Calculated properties

Calculations on CsHoZnTe3 (Cmcm) with PBE+D3 yield a heat of formation of -1.1 eV per atom.
Calculations on CsCl-type cesium auride (#221) (based on the r2SCAN crystal structure) with r2SCAN0 yield a computed Eg (direct) of 2.66 eV.
Calculations on BaPd(IO3)4 (P1) (on the r2SCAN structure) with DD-RSH-CAM with spin-orbit coupling yield a computed Eg (direct) of 5.78 eV. When it is measured, the band gap is 1.97 eV (UV-vis diffuse reflectance).
Calculations on YAP (yttrium orthoaluminate) with r2SCAN+D3 yield an elastic modulus C33 of 396 GPa, an elastic modulus C44 of 150 GPa and an elastic modulus C66 of 173 GPa.
With r2SCAN-L, we obtain for chalcopyrite copper gallium diselenide a lattice parameter along the a axis of 5.635 Å and a unit-cell parameter c of 11.147 Å. As measured, it has a = 5.6 Å (chalcopyrite, X-ray diffraction).
With DFT (LDA), we obtain for zircon-type ytterbium phosphate a site-resolved spin magnetic moment of Yb of 0.83 Bohr magnetons.
Calculations on RbAuCl4 (C2/c) with r2SCAN0 yield a lattice parameter along the a axis of 12.419 Å, a unit-cell edge length b of 5.884 Å, a unit-cell parameter c of 9.957 Å and a unit-cell angle β of 101.33 °. When it is measured, b = 5.902 Å (crystal structure determination, on the paper's own axes).
Calculations on potassium copper thorium sulfide (K3Cu3Th2S7) (#63) with LAK yield a lattice parameter along the a axis of 4.106 Å, a unit-cell edge length b of 14.112 Å and a unit-cell parameter c of 25.023 Å.
With B3LYP, we obtain for orthorhombic lanthanum gallate (#62) (based on the r2SCAN crystal structure) a computed bandgap of 5.7 eV. Experimentally, it has a band gap of 4.4 eV (orthorhombic perovskite).
Calculations on D024 TiNi3 with r2SCAN+D4 yield a V/N of 11 Å^3/atom. In experiments on TiNi3 (P63/mmc), the volume is 11.67 Å³/atom (diffraction).
With DFT-PBEsol, we obtain for CaTi2O4-type magnesium chromite a lattice parameter along the a axis of 2.785 Å, a unit-cell edge length b of 9.502 Å and a unit-cell parameter c of 9.656 Å. Experiment gives it a = 2.851, b = 9.489, c = 9.679 Å (powder, X-ray diffraction, on the paper's own axes).
Calculations on cubic magnesium germanide with vdW-DF-cx yield a lattice parameter along the a axis of 6.380 Å. As measured, it has a = 6.385 Å (antifluorite).
With BLYP, we obtain for barium hexaboride (#221) a bulk modulus K of 137 GPa.
With DFT-HSE06, we obtain for Eu3Sb4S9 (#62) a lattice parameter along the a axis of 16.569 Å, a unit-cell edge length b of 3.964 Å and a unit-cell parameter c of 24.368 Å. Experiment gives it a = 16.495, b = 4.031, c = 23.843 Å (diffraction, on the paper's own axes).
With DFT-r2SCAN, we obtain for MgAl2O4 spinel (Fd-3m) a heat of formation of -3.2 eV per atom. Experimentally, it has a formation enthalpy of -2307.8 kJ/mol, or -3.417 eV/atom (spinel).
With DFT-r2SCAN, we obtain for D022 vanadium trialuminide a heat of formation of -0.3 eV per atom. As measured, VAl3 (I4/mmm) has a formation enthalpy of -111 kJ/mol (at 298 K, by calorimetry).
With B3LYP, we obtain for blue vitriol (CuSO4·5H2O) a magnetic moment per atom of 0.0 μ_B/atom.
Calculations on ilmenite nickel titanate (cell and ions relaxed in r2SCAN+U) with G₀W₀@r2SCAN+U yield a computed bandgap of 4.3 eV.
With DFT-PBEsol, we obtain for platinum a bulk modulus K of 288 GPa. Experiment gives it a bulk modulus of 282.7 GPa (fcc, 298 K, derived from single-crystal elastic constants).
Calculations on HgCl2 (Pnma) with r2SCANh yield a heat of formation of -0.8 eV per atom. Experiment gives it a formation enthalpy of -53.4 kcal/mol (291 K).
Calculations on cubic Laves phase LuAl2 with BEEF-vdW, with its ensemble's spread yield a heat of formation of -0.5 eV per atom.
With DFT-r2SCAN, we obtain for KNbO3 (Pm-3m) a lattice parameter along the a axis of 3.997 Å. Experimentally, KNbO3 (Pm-3m) has a = 4.01 Å (perovskite).
Calculations on zinc blende mercury selenide with vdW-DF3-opt2 yield an elastic modulus C33 of 55.1 GPa, an elastic modulus C44 of 19.0 GPa and an elastic modulus C66 of 19.0 GPa. Experiment gives it a C44 of 23.07 GPa (0 K, 10 MHz ultrasonic pulse-echo).
Calculations on thallium bismuth sulfide (#166) (structure relaxed with r2SCAN+rVV10) with QSGW with the vertex yield a computed bandgap of 1.0 eV. Experimentally, it has a band gap of 0.4 eV.
Calculations on geikielite (MgTiO3) (R-3) with BLYP (remark: without LO-TO splitting) yield a maximum zone-center phonon frequency (no LO-TO splitting) of 681 cm^-1. Measurements on it find a highest zone-centre phonon of 714 cm⁻¹ (powder, 293 K, Raman spectroscopy).
Calculations on (NH4)6Sb4(SO4)3F12 (#143) with revPBE+D3 yield a lattice parameter along the a axis of 17.167 Å and a unit-cell parameter c of 7.565 Å. When it is measured, a = 17.104, c = 7.543 Å (trigonal, single crystal, 298 K, X-ray diffraction).
Calculations on rubidium copper zirconium selenide (RbCuZrSe3) (#63) with B3LYP yield a lattice parameter along the a axis of 3.993 Å, a unit-cell edge length b of 15.695 Å and a unit-cell parameter c of 10.413 Å. Measurements on it find a = 3.895 Å (single crystal, 293 K, single-crystal X-ray diffraction, on the paper's own axes).
With vdW-DF-cx, we obtain for wurtzite zinc sulfide (#186) a V/N of 19 Å^3/atom. Experimentally, it has a volume of 19.81 Å³/atom (diffraction).
With G₀W₀@r2SCAN, plus r2SCAN's shift by spin-orbit coupling, we obtain for Hg3AsS4Cl (#186) (based on the r2SCAN crystal structure) a computed Eg (direct) of 3.01 eV.
Calculations on ScAlO3 perovskite (Pnma) with optB88-vdW yield a lattice parameter along the a axis of 5.247 Å, a unit-cell edge length b of 7.258 Å and a unit-cell parameter c of 4.951 Å. Measurements on it find a = 5.232, b = 7.204, c = 4.937 Å (diffraction, on the paper's own axes).
Calculations on lithium tetraborate (#110) with DFT-PBEsol yield a V/N of 9 Å^3/atom. As measured, it has a volume of 8.85 Å³/atom (diffraction).
Calculations on hcp magnesium (#194) with rVV10 yield a lattice parameter along the a axis of 3.166 Å and a unit-cell parameter c of 5.192 Å. When it is measured, a = 3.209, c = 5.211 Å (hP2, 298 K).